DFT results

When CdAg2SnTe4 (space group I-42m) (lattice fixed to that of CuAg2SnTe4) is calculated with hybrid DFT (HSE06), the theoretical band gap is 0.73 eV.
In experiments on LaNbO4 (C2/c), the optical gap is 4.35 eV (from a fit that allows for excitons, at an unstated temperature, by diffuse reflectance, on a powder). We ran HISS on LaNbO4 (space group I4_1/a) (+1.6% (001) biaxial strain) and found that its theoretical band gap is 6.68 eV.
When ZrAuPb (space group P-6m2) (lattice fixed to that of ZrAuGa) is calculated with hybrid DFT (HSE06), the theoretical band gap is 0.00 eV.
We ran MS-B86bl on Co4ZrTaSi4 (space group Cmmm) (+0.8% (001) biaxial strain) and found that its theoretical band gap is 0.00 eV.
When chalcopyrite ZnSnN2 (space group I-42d) is calculated with evGW0@r2SCAN, the theoretical band gap is 0.97 eV.
When Sr4BaS5 (space group I4/mmm) is calculated with WC, the theoretical band gap is 2.20 eV.
When Hg5S3Te2 (space group I-4m2) (on the lattice of Cd5S3Te2) is calculated with DFT (LDA), the theoretical band gap is 0.00 eV.
Experimentally, WO3 (P21/c) has a band gap of 2.72 eV. We ran r2SCAN0 on WO3 (space group P4/nmm) and found that its theoretical band gap is 2.79 eV.
We ran hybrid DFT (HSE06) on MgCdS2 (space group R3m) ([0001] axis strained uniaxially by +0.5%) and found that its theoretical band gap is 2.95 eV.
When HfVSe2Te2 (space group P-6m2) is calculated with rVV10+SOC, the theoretical band gap is 0.00 eV.
When MgCd2S2Se (space group Imm2) is calculated with DFT-PBEsol, the theoretical band gap is 1.36 eV.
When NaNiO2 (space group P21/c) is calculated with DFT-PBEsol, the theoretical band gap is 0.00 eV.